Calculated properties

Within HSE, PtAuSb2 (#164) (on the lattice of PtAuBi2) is found to have a theoretical band gap Eg of 0.0 eV.
Cd2Zn3Se3Te2 (R3m) (at 1 GPa) was studied in HSE, where its theoretical band gap Eg equals 0.9 eV.
Within r²SCAN+rVV10, silver bismuth telluride (#160) is found to have a theoretical band gap Eg of 0.7 eV. Measurements on AgBiTe2 (rocksalt (B1), Fm-3m) find a band gap of 0.3 eV.
CuNi2Se4 (#12) (on the lattice of CuFe2Se4) was studied in GGA-PBEsol, where its theoretical band gap Eg equals 0.0 eV.
Within GGA-PBEsol, Li2Ta2SeTe3 (#156) (at 1 GPa) is found to have a theoretical band gap Eg of 0.6 eV.
Within B1WC, BaMgAg2P2O8 (#147) is found to have a theoretical band gap Eg of 4.0 eV.
Within HSE06+D3, MgV2O2F8 (#12) (-1% biaxial strain in the (001) plane) is found to have a theoretical band gap Eg of 5.5 eV.
Within sX-LDA, AgCu2PTe4 (#42) is found to have a theoretical band gap Eg of 0.4 eV.
copper metasilicate (#51) (-2.4% biaxial strain in the (001) plane) was studied in HSE06+D3(BJ) (remark: not the ground state), where its theoretical band gap Eg equals 3.7 eV. In the lab, unstrained CuSiO3 (dehydrated dioptase, R-3) shows a band gap of 3.52 eV (powder, 300 K, UV-VIS reflectance).
Within r²SCAN+D3(BJ), NbOBrI2 (#12) (at 2 GPa) is found to have a theoretical band gap Eg of 0.9 eV.
TiCoCuNi (F-43m) (on the lattice of TiCoCuAl) was studied in GGA-PBEsol, where its theoretical band gap Eg equals 0.0 eV.
Within DSH, Ga2SeS (#8) (-2% uniaxial strain along [100]) (remark: doubtful: the step to a band edge, which was taken from another method's bands, may not hold here) is found to have a theoretical band gap Eg of 2.2 eV.
Within HSE06@PBE, CdInBr3 (#62) is found to have a theoretical band gap Eg of 2.8 eV.
ScAgGa (P-6m2) was studied in AM05, where its theoretical band gap Eg equals 0.0 eV.
CsScMnCl6 (#149) (on the lattice of CsScMnBr6) was studied in LDA, where its theoretical band gap Eg equals 2.4 eV.
C4Cl3CoO4Si (#146) was studied in DD-PBE0, where its theoretical band gap Eg equals 7.4 eV.
BaSrIn2Al2Te8 (P422) was studied in mBJ, where its theoretical band gap Eg equals 1.4 eV.
Bi3AlO (#221) was studied in GGA-PBEsol, where its theoretical band gap Eg equals 0.0 eV.
Within PBE0, C26H8Br2F14N2O4 (P-1) is found to have a theoretical band gap Eg of 3.3 eV.
In5GaP4Sb2 (#25) (-1.6% biaxial strain in the (010) plane) was studied in M06-HF, where its theoretical band gap Eg equals 5.1 eV.
Cu6Ge (#166) (at 2 GPa) was studied in GGA-PBEsol, where its theoretical band gap Eg equals 0.0 eV.
Within HSE06@PBE, a 2D form of AgAs2BiSe6 (on the lattice of AgP2BiSe6) is found to have a theoretical band gap Eg of 1.6 eV.
MgZnSSe (R3m) (+2% biaxial strain in the (10-10) plane, other dimensions held) was studied in HSE06@PBE, where its theoretical band gap Eg equals 2.7 eV.
Within BEEF-vdW, ScAuLiAl (#216) is found to have a theoretical band gap Eg of 0.3 eV.